{"compound": "AgIn5Se8 (silver indium selenide)", "space_group": "P-42m", "method": "HSE06", "calculated Eg [eV]": 1.18, "expt.": "band gap = 1.1 eV (polycrystal, UV-vis absorption edge)"}
{"compound": "Sc-Ga compound ScGa", "space_group": "Pm-3m", "method": "HSE06", "calculated Eg [eV]": 0.00}